Simulation summary

We ran r2SCAN meta-GGA on trigonal LaCuSe₂ in P3m1, no. 156 and found that its formation enthalpy is -1.45 eV per atom.
When rhombohedral Ca₂BiI in R-3m, no. 166 is calculated with r2SCAN meta-GGA, the volumetric mass density is 4.80 g/cm3, the energy relative to competing phases is 21 meV per atom and the cohesive energy is 3.29 eV per atom.
When Mg-doped GaP (1.2×10¹⁵ cm⁻³) under +0.52% strain is calculated with effective-mass theory with HSE06 parameters and dopant level (remark: the next with an even envelope), the energy splitting to the next level is 29.9 meV.
When orthorhombic LaPd₂Ge in Pnma, no. 62 is calculated with r2SCAN+rVV10, the volumetric mass density is 8.99 g/cm3, the energy relative to competing phases is 2 meV per atom, the cohesive energy is 5.21 eV per atom and the electronic density of states at the Fermi level N(E_F) is 0.40 per eV per atom.
We ran r2SCAN meta-GGA on the (10-10) surface of ScPtSn in P-62m and found that its E_vac − E_F is 4.21 eV.
When rhombohedral TlCa₂BiO₆ in R3, no. 146 is calculated with r2SCAN meta-GGA, the volumetric mass density is 6.87 g/cm3, the energy relative to competing phases is 23 meV per atom and the cohesive energy is 4.42 eV per atom.
We ran PBEsol on Si: the Si(001) surface with 1 As, 2 Cl and 2 H added, structure 82c2bc and found that its total energy change from the initial state is -0.27 eV.
We ran r2SCAN+rVV10 on orthorhombic Tl₂SiP₂ in Ibam, no. 72 and found that its volumetric mass density is 6.64 g/cm3, its energy relative to competing phases is 87 meV per atom, its cohesive energy is 3.34 eV per atom and its electronic density of states at the Fermi level N(E_F) is 0.17 per eV per atom.
We ran HSE06 hybrid DFT on rhombohedral KLaS₂ in R-3m, no. 166 and found that its calculated minimum vertical gap between the valence and conduction bands is 3.81 eV.
We ran r2SCAN meta-GGA on Ba2Si in Pnma and found that its formation enthalpy is -0.45 eV per atom. As measured, Ba2Si (Pnma) has a formation enthalpy of -107 kJ/mol (powder, Knudsen effusion vapour pressures).
When LaNdAl4 in P6/mmm is calculated with r2SCAN meta-GGA, the formation enthalpy is -0.52 eV per atom.
When cubic K₂NiF₆ in Fm-3m, no. 225 (spin-paired calculation) is calculated with r2SCAN meta-GGA, the volume per atom is 14.4 A^3/atom.
We ran PBEsol on AlN: AlN with 2 B and 1 Si added, and 2 Al removed, in charge state +2, structure 989d30 and found that its total energy change from the initial state is 0.21 eV.
When PdS6Cl2 in P21/c is calculated with HSE06 hybrid DFT, the calculated minimum vertical gap between the valence and conduction bands is 2.99 eV.
We ran r2SCAN meta-GGA on tetragonal LuMn₂Si₂ in I4/mmm, no. 139 and found that its magnetic moment is 0.00 μB/atom.
When monoclinic Ba₂SrTeO₆ in C2/m, no. 12 is calculated with r2SCAN meta-GGA, the volume per atom is 15.9 A^3/atom.